DFT results

We ran HSE06 on PPt4Se31Sn8Ta4 (space group P3m1) and found that its N(E) within ~0.4 eV of E_F is 0.200 states/eV per atom. We ran HSE06 on arsenic substituting for oxygen (next to 4 Sc) in ScO2 (scandium dioxide) (space group C2/m) (1 out of 16) and found that its substitution energy E_sub is 5.67 eV. When Al2GaGeRhSc3Sn (space group Pm) is calculated with SevenNet-0 (machine-learned potential), the bulk modulus is 80 GPa. We ran MACE-MPA-0 (machine-learned potential) on Ag2BaSeSnTe3 (space group P1) and found that its G_Hill is 9.63 GPa, its E_VRH is 24.86 GPa, its max. Γ phonon freq. (computed cell) is 191.2 cm⁻¹, its Poisson's ratio (Hill) is 0.291, its polycrystalline longitudinal sound velocity is 2.387 km s⁻¹ and its transverse elastic wave velocity in the polycrystal is 1.295 km s⁻¹. Experimentally, KBiS2 (R-3m) has a band gap of 1.55 eV (powder, diffuse reflectance). When KBiS2 (potassium bismuth sulfide) (space group P-3m1) is calculated with TPSS, the calculated band gap is 1.37 eV. When AgBa5 (space group P4/mmm) is calculated with r2SCAN, the unit-cell edge length a is 4.236 angstrom and the c is 18.29 angstrom. We ran HSE06 on InLiMgO3(010) (space group Imm2) (thickness t = 8.6 Å) and found that its VBM depth below vacuum is 6.25 eV. When a neutral Mo-on-Se antisite (site 3 of 5) in Mo4S2Se5Te (space group P3m1) (36-atom cell, from the pure elements) is calculated with PBEsol (remark: doubtful: it includes the strain energy of another functional's geometry), the defect formation enthalpy ΔH_f is 4.76 eV. We ran HSEsol on A15 Mo3Sn (space group Pm-3n) and found that its N(E) within ~0.4 eV of E_F is 0.463 states/eV per atom. When Na substituting for Ca (4-fold site) in Ca5Ga3 (space group Fmmm) (1 in 20) is calculated with PBEsol, the N(E) within ~0.4 eV of E_F is 0.859 states/eV per atom. When AsBa4P(101) (space group P4/mmm) (thickness t = 17.6 Å) is calculated with PBEsol, the surface energy is 0.39 J/m2. When a neutral vacancy on the vanadium sublattice in a sheet of Se6TiV2 (27 atoms per supercell) is calculated with HISS, the total magnetic moment per cell is 3.411 Bohr magnetons and the maximum spin magnetic moment on a single atom is 1.725 Bohr magnetons. We ran BEEF-vdW on a (110)-cut slab of CoRu2Sc3 (slab thickness ca. 9 Å, Miller indices {110} in the underlying cubic lattice, Mg substitution at the outermost Co positions) and found that its N(E) within ~0.2 eV of E_F is 0.843 states/eV per atom. When the neutral lithium interstitial in B4GaP5 (space group R3m) (30 atoms per supercell) is calculated with HSE06, the N(E) within ~0.4 eV of E_F is 0.125 states/eV per atom. When Ta3C2 (space group R-3m) is calculated with r2SCAN, the unit-cell edge length a is 3.135 angstrom, the c is 22.41 angstrom, the mass density is 14.80 g/cc, the mean nearest-neighbour distance is 2.189 angstrom and the smallest interatomic separation is 2.177 angstrom. When selenium substituting for phosphorus in Al3InN3P (space group P3m1) (1 out of 4) is calculated with mBEEF, the N(E) within ~0.4 eV of E_F is 0.059 states/eV per atom. When B2O5SrZn (space group C2) is calculated with DD-RSH-CAM, the calculated largest spacing between adjacent energy levels near the Fermi level is 7.768 eV and the calculated energy gap between occupied and unoccupied states is 7.768 eV. We ran r2SCAN-L on Pd substituting for Ag (8-fold site) in SrAg4Zn (space group P-6m2) (1 in 24) and found that its N(E) within ~0.4 eV of E_F is 0.406 states/eV per atom. We ran HSE06 on HgMgTe2(11-20) (space group P3m1) (thickness t = 6.9 Å) and found that its VBM depth below vacuum is 5.88 eV. Measurements on undoped SiC (24-layer polytype, R3m) find a band gap of 2.73 eV (the lowest indirect exciton gap, at an unstated temperature). When Ge substituting for C (site 3 of 8) in 24R-SiC (space group R3m) (3.12% Ge) is calculated with HSE06, the calculated largest spacing between adjacent energy levels near the Fermi level is 0.863 eV and the calculated energy gap between occupied and unoccupied states is 0.863 eV. When a neutral vacancy on the indium sublattice in Ca5InSi2 (space group Fmmm) (32-atom supercell, referenced to the pure elements) is calculated with PET-OMAD-S (machine-learned potential), the defect formation enthalpy ΔH_f is 1.39 eV. We ran PBEsol on AgSnMnTe3 (space group P21/m) and found that its volume is 24.9 Å³/atom. We ran MACE-MPA-0 (machine-learned potential) on Ag3AuMg(001) (space group Cmcm) (thickness t = 8.1 Å) and found that its surface energy is 0.86 J/m2. We ran r2SCAN+SOC on mercury substituting for indium (next to 3 In and 6 La) in Co2In4La3 (space group P3) (1 out of 12) (remark: doubtful: a reported test of magnetic order or of stability may not show what is said of it) and found that its N(E) within ~0.4 eV of E_F is 0.765 states/eV per atom. We ran PBEsol on PtNiSn2 (space group P4mm) and found that its volume is 17.8 Å³/atom. We ran HSE06 on BrCl5Rb2Ti (space group I4mm) and found that its bulk modulus is 11 GPa. When the (110) surface of Hf6N5 (space group C2/m) (13.7 Å film) is calculated with HSE06 (remark: doubtful: it includes the strain energy of another functional's geometry), the surface energy is 2.36 J/m2. We ran PBEsol on copper substituting for iron in B4FeMn3 (space group Pm) (1 out of 4) and found that its N(E) within ~0.4 eV of E_F is 0.552 states/eV per atom, its DOS spin polarization near E_F is -8.36 %, its total magnetic moment per cell is 24.26 Bohr magnetons and its maximum spin magnetic moment on a single atom is 1.799 Bohr magnetons. We ran r2SCAN on Sr substituting for Rb in Rb2PdH6 (space group Fm-3m) (1 in 8) and found that its unit-cell edge length a is 8.353 angstrom, its mean dopant–neighbour distance over the 12 closest atoms is 2.780 angstrom and its change in average atomic volume is -5.957 %. We ran SevenNet-l3i5 (machine-learned potential) on Ga2Ni2Sr (space group P4/nmm) and found that its stiffness matrix element C44 is 17.18 GPa, its Poisson's ratio (Hill) is 0.403, its polycrystalline longitudinal sound velocity is 4.070 km s⁻¹, its transverse elastic wave velocity in the polycrystal is 1.639 km s⁻¹ and its Debye temperature (elastic) is 209.9 K. When BaCs2I4 (space group C2/m) is calculated with HSE06, the volume is 54.9 Å³/atom. We ran PBEsol on CuP2Pd7 (space group I4/mmm) (remark: doubtful) and found that its N(E) within ~0.2 eV of E_F is 0.485 states/eV per atom.